DFT results

Ba6PtAs2 in C2/m, (010) surface, 4.6 Å film by HSE06 (remark: doubtful: it includes the strain energy of another functional's geometry) → γ_surf 0.4 J/m^2
monoclinic C4 Ta3 Zr5 in Cm by r2SCAN+SOC → DOS within ~0.4 eV of EF 0.540 states/eV per atom
tetragonal Ag9 In2 Zn1 in P4/mmm, neutral indium-on-silver antisite defect (site 3 of 4), 24-atom cell by PBEsol → DOS within ~0.4 eV of EF 0.269 states/eV per atom
orthorhombic Mo1 Pt2 Si3 in Pmc2_1 by r2SCAN → cell length a 3.491 Å, unit-cell parameter b 9.200 Å, unit-cell edge length c 5.498 Å; vs measured: a = 3.484, b = 9.151, c = 5.482 Å (293 K, diffraction, on the paper's own axes)
monoclinic Al4 O12 Sc3 Y1 in Pm by r2SCAN → transverse acoustic velocity vT in polycrystalline form 5.293 km/s, Debye temperature derived from elastic moduli 826.2 K
trigonal Cd2 Mg1 Te3 in P3m1, neutral magnesium monovacancy (site 1 of 2), 36-atom cell by PBEsol → calculated width of the largest electronic gap close to EF 0.837 eV, calculated HOMO-LUMO energy gap ΔEHL 0.000 eV
rhombohedral Co4 Ga3 Mg1 in R-3m, (11-20) surface, 4.0 Å film by HISS → net magnetization 1.0 Bohr magnetons per atom
trigonal Mo2 Nb2 S7 Se1 in P3m1, arsenic incorporated on the sulfur sublattice (site 1 of 7), 1 in 21 by r2SCAN+D3(BJ) → substitutional energy 2.4 eV
tetragonal Pd6 Si1 Zn1 in I4/mmm, (100) surface, 8.1 Å film by r2SCAN+rVV10 (remark: doubtful: it includes the strain energy of another functional's geometry) → γ_surf 1.7 J/m^2
Fr3LuF6 in I4/m, neutral F vacancy (6-fold site), 30-atom cell by r2SCAN (remark: doubtful) → total magnetic moment per cell 0.111 μB, highest spin magnetic moment among all atomic sites 0.004 μB
trigonal C4 Si3 Ta1 in P3m1, molybdenum incorporated on the silicon sublattice (site 2 of 3), 1 in 12 by MACE-MPA-0 (machine-learned potential) → substitutional energy 2.0 eV
orthorhombic Pd1 Zn5 in Amm2, (010) surface, 4.2 Å film by PBEsol (remark: doubtful) → DOS within ~0.2 eV of EF 0.392 states/eV per atom
orthorhombic Ge2 Pd1 Pt3 in Pmc2_1 by PBEsol → DOS within ~0.4 eV of EF 0.199 states/eV per atom, modulus of rigidity (Hill average) 31.81 GPa, E_Hill 90.53 GPa, Poisson's ratio (Hill) 0.423, polycrystalline longitudinal sound velocity 3.967 km/s, transverse acoustic velocity vT in polycrystalline form 1.448 km/s
trigonal In1 Si1 Te3 in P-31m, sheet, 2 layers by HSE06+D3 → conduction band minimum below the vacuum level 4.3 eV
monoclinic As2 Co1 Rh1 in P2_1/m, (010) surface, 5.3 Å film by WC (remark: doubtful: it includes the strain energy of another functional's geometry) → γ_surf 1.4 J/m^2
Ga4 Ir2 Sc3, (001) film, about 14 Å thick (on the ordered crystal's own axes), with Pb for the outermost Ga by HSE06 → DOS within ~0.2 eV of EF 0.285 states/eV per atom
rhombohedral Al1 O6 Sc2 V1 in R3 by r2SCAN-L → calculated HOMO-LUMO energy gap ΔEHL 0.556 eV
Ti3Pd5 in P4/mmm by SG4 → DOS within ~0.4 eV of EF 0.788 states/eV per atom
tetragonal Ca1 Pt2 Y1 in P4/mmm, (110) surface, 12.2 Å film by HSE06 → WF 3.1 eV
Ni2InSn3 in Pn-3m by SevenNet-l3i5 (machine-learned potential) → K0 77 GPa
tetragonal CsAgCl2, neutral silver monovacancy, 32-atom cell by HSE06 → calculated width of the largest electronic gap close to EF 2.945 eV, highest spin magnetic moment among all atomic sites 0.101 μB; vs measured: CsAgCl2 (Cmcm): optical gap = 4.38 eV (powder, indirect, microcrystals grown with NaCl additive (Na/Ag = 0.5), Tauc plot)
tetragonal Cr1 N2 Nb2 Ta1 in P4/nmm by r2SCAN → cell length a 3.072 Å, unit-cell edge length c 15.47 Å, D_calc 10.16 g/cm3, nearest-neighbor distance averaged over all atoms 2.140 Å, shortest interatomic contact 2.009 Å
tetragonal Mg1 Si1 Te4 Tl2 in I-42m, (100) surface, 16.7 Å film by HISS → conduction band minimum below the vacuum level 4.7 eV
rhombohedral Ca1 Ni2 O6 Ru1 in R3, osmium incorporated on the ruthenium sublattice, 1 in 4 by BEEF-vdW (remark: doubtful) → DOS within ~0.4 eV of EF 0.647 states/eV per atom, electron spin polarization in an energy window around EF -3.80 %, total magnetic moment per cell 5.005 μB, highest spin magnetic moment among all atomic sites 1.122 μB
Zr4FeNiAs2 in Pm by LDA → calculated bandgap 0.0 eV
rhombohedral Hf1 S6 Sn1 Zr1 in R3 by HSE06+D3 → calculated bandgap 1.5 eV
Ag3Cu3P2S8 in P1, Co substituting for Cu (site 2 of 3), 1 in 6 by PBEsol → total magnetic moment per cell 2 μB, highest spin magnetic moment among all atomic sites 1.553 μB
triclinic ordered PbS0.75Se0.25 in P-1, neutral selenium monovacancy, 32-atom cell, from the pure elements by MACE-MPA-0 (machine-learned potential) → E_f 2.0 eV
orthorhombic Cd3 Pb1 S1 Se3 in Pmm2, antimony incorporated on the lead sublattice, 1 in 4 by PBEsol → calculated HOMO-LUMO energy gap ΔEHL 0.241 eV
monoclinic Mo1 Nb1 P3 Ta1 in Cm, neutral tantalum-on-molybdenum antisite defect, 36-atom cell, from the pure elements by r2SCAN → E_f -0.8 eV
orthorhombic S2 Se1 Y2 in Immm, phosphorus incorporated on the sulfur sublattice, 1 in 14 by N12 → total magnetic moment per cell 0.999 μB, highest spin magnetic moment among all atomic sites 0.257 μB
trigonal Pt3 Se8 Sn1 in P-3m1, neutral platinum-on-selenium antisite defect (site 1 of 4), 36-atom cell, from the pure elements by rVV10 → E_f 1.0 eV